[MACE-MPA-0 (machine-learned potential)] Ba2LaTaO6 (C2/m), neutral O vacancy (4-fold site), 30-atom cell, from the pure elements: formation energy E_f = 6.27 eV
[PBEsol] zinc-blende GaP (F-43m), (110) surface, 11.5 Å film: E_vac − E_CBM = 4.28 eV; vs measured: electron affinity = 3.45 eV (single crystal, (110) face, cleaved surface, approximate preliminary value, photoemission)
[PBE] monoclinic Bi4ClO4P (C2/m, monoclinic): hole effective mass m_h* harmonically averaged over directions = 0.573 m_0, Voigt–Reuss–Hill shear modulus = 31.93 GPa, Hill-averaged Young's modulus = 78.12 GPa
[HSE06] monoclinic AlGaIn2Sb4(010) (Cm, monoclinic), 11.4 Å thick film: E_vac − E_CBM = 3.84 eV
[SevenNet-l3i5 (machine-learned potential)] orthorhombic ordered Ga0.25Al0.75As (Amm2, orthorhombic), neutral F interstitial (F_i), supercell size: 32 atoms, reference: pure elements: formation energy E_f = -2.79 eV
[HSEsol] trigonal AlAsIn2Sb2(11-20) (P3m1, trigonal), 11.1 Å thick film: E_vac − E_CBM = 4.03 eV
[PBEsol] rhombohedral AsSbSnZn(11-20) (R3m, rhombohedral), 8.5 Å thick film: average nearest-neighbor distance ⟨d_NN⟩ = 2.542 Å, vertical distance between the film's topmost and bottommost nuclei = 7.115 Å, minimum distance between any two atoms = 2.406 Å
[PBE] monoclinic ordered Ge0.375Sn0.375Si0.25 (Cm, monoclinic): Voigt–Reuss–Hill shear modulus = 35.25 GPa, Hill-averaged Young's modulus = 85.96 GPa, ω_max(Γ) of the simulation cell = 350.9 cm^-1, ΔE_mix vs. Cm Ge3Si5 and Cm Ge3Sn5 = 75.50 meV atom⁻¹
[LDA] trigonal CaI8Pb3 (P-3m1, trigonal) (remark: doubtful: it includes the strain energy of another functional's geometry): formation energy per atom = -1.20 eV/atom
[PBEsol] trigonal CSi3 (P3m1, trigonal), neutral antisite C on the Si sublattice (CSi) (next to 1 C), 36-atom supercell: displacement d_max of the most displaced host atom = 0.359 Å
[PBEsol] orthorhombic platinum monosilicide, neutral vacancy on the Si sublattice (VSi), 32-atom supercell at -2% (001) epitaxial strain: N(E) within ~0.4 eV of E_F = 0.228 states/eV per atom
[PBEsol] ilmenite nickel titanium trioxide (R-3, rhombohedral): lattice constant a = 5.006 Å, c-axis length = 13.56 Å, ρ = 5.234 g/cm^3, average nearest-neighbor distance ⟨d_NN⟩ = 1.904 Å, mean Ni–neighbor distance (6 nearest neighbors) = 2.035 Å; vs measured: a = 5.031, c = 13.788 Å (ilmenite, 298 K), density = 5.097 g/cm³
[PBE+D3(BJ)] monoclinic Bi5SbTe9 (Cm, monoclinic), 2D slab, 1-layer slab: average nearest-neighbor distance ⟨d_NN⟩ = 3.069 Å, out-of-plane distance between the outermost atoms = 7.603 Å, lattice constant a = 4.328 Å, length of lattice vector b = 22.52 Å
[PBE] cubic aluminium nitride (F-43m, cubic): static dielectric constant ε_0 = 8.6; vs measured: AlN (F-43m): static permittivity = 8.07 (film, from the ellipsometric dielectric function)
[PBEsol] orthorhombic NiSiTi(100), 12.2 Å thick film: average nearest-neighbor distance ⟨d_NN⟩ = 2.362 Å, vertical distance between the film's topmost and bottommost nuclei = 11.84 Å, minimum distance between any two atoms = 2.219 Å
[PET-OMat-S (machine-learned potential)] AlSb (F-43m): ω_max(Γ) of the simulation cell = 330.1 cm^-1
[LDA] rhombohedral CoNi (R-3m, rhombohedral) (remark: doubtful: it includes the strain energy of another functional's geometry): formation energy per atom = 0.02 eV/atom
[SevenNet-0 (machine-learned potential)] orthorhombic ordered Ge0.875Si0.125 (Pmn21, orthorhombic), neutral vacancy on the Ge sublattice (VGe) (site 2 of 7), Ge-rich environment, 32 atoms per supercell: formation energy E_f = 1.89 eV
[PBEsol] Cd2SO (P4/mmm): Voigt–Reuss–Hill shear modulus = 42.12 GPa, Hill-averaged Young's modulus = 111.2 GPa, ΔE_mix vs. Fm-3m CdO and Fm-3m CdS = 173.7 meV atom⁻¹, isotropic Poisson ratio (VRH) = 0.320, isotropic aggregate V_P = 4.800 km/s, isotropic aggregate V_S = 2.470 km/s
[PBE] monoclinic NbO5Ta (P2/m, monoclinic), P substituting for O (PO) (next to 2 Nb), 1 of 20 replaced: lattice constant a = 3.853 Å, length of lattice vector b = 7.759 Å, c-axis length = 7.118 Å, average of the 2 shortest interatomic distances from the doping site = 2.294 Å, relative variation of the volume per atom = 3.960 %
[PET-OMat-S (machine-learned potential)] hexagonal C3Ga3In(11-20) (P-6m2, hexagonal), 8.6 Å thick film: γ_surf = 1.24 J/m²
[r²SCAN+rVV10] trigonal LiSbTe2 (P-3m1, trigonal) (remark: doubtful: it includes the strain energy of another functional's geometry): formation energy per atom = -0.49 eV/atom
[LDA] FeB-type LaSi (Pnma), (001) surface, 11.9 Å film: calculated E_g = 0.00 eV; vs measured: bulk LaSi (Pnma): band gap = 0 eV (a metal, no gap)
[HSE06@PBE] trigonal ordered Cd0.5Hg0.5S(11-20) (P3m1, trigonal), 8.4 Å thick film: ionization energy = 6.58 eV